First-principles data

PdCl2 (C2/c) / rev-vdW-DF2 / mean distance from Cl to its 2 nearest neighbours 2.327 Å
Ga3As2Sb (I-4m2) / PBEsol / energy of formation -0.23 eV/atom
anatase HfO₂ / PBE / volume 14.0 Å³/atom; vs experiment: HfO2 (P21/c): volume 11.53 Å³/atom (diffraction)
Cd2SeSO8 (Amm2), 1 + 1 superlattice / rSCAN / mean electron mass 0.42 m_e
Al₂InGaP₂As₂ (No. 160), 1/1 SL / PBE / hole mass (harmonic mean over directions) 0.203 m_e
Li₄TiS₄ (No. 121) / r2SCAN / calculated band gap 2.76 eV
InGaO₂, two-dimensional crystal, two monolayers in the same orientation, oxygen above oxygen / PBE+D3(BJ) (remark: doubtful: the smearing may have much effect on the result) / electron affinity 7.24 eV
LaTeCl (No. 62) / HSE06 / calculated band gap 1.59 eV
C15 HfV₂ / PBEsol / density of states within about 0.4 eV of the Fermi level 1.954 states/eV per atom
Ti2TaNbMo4 (P21/m), 2 + 2 superlattice / LDA+SOC (remark: doubtful: it includes the strain energy of another functional's geometry) / energy of formation -0.06 eV/atom
wurtzite HgS / Stillinger-Weber (force field) / volume 25.1 Å³/atom; vs experiment: HgS (F-43m): volume 25.05 Å³/atom (diffraction)
InGaAl₂P₄ (No. 160), 2/2 SL / SevenNet-l3i5 (machine-learned potential) / volume 22.0 Å³/atom
GeSSe, two-dimensional crystal, bilayer, 180° twist, Se on top of Se / PBE+D3(BJ) (remark: doubtful) / electron affinity 5.98 eV
HgZnSSe (R3m) / PBE+D3(BJ) / energy of formation -0.45 eV/atom
Pt₃PdSi₂Ge₂ (No. 6), 1/1 SL / PBEsol / volume 15.5 Å³/atom
Ta₂NbCrP₄ (No. 25), 1/1 SL / PBE / mean distance from Cr to its 6 nearest neighbours 2.423 Å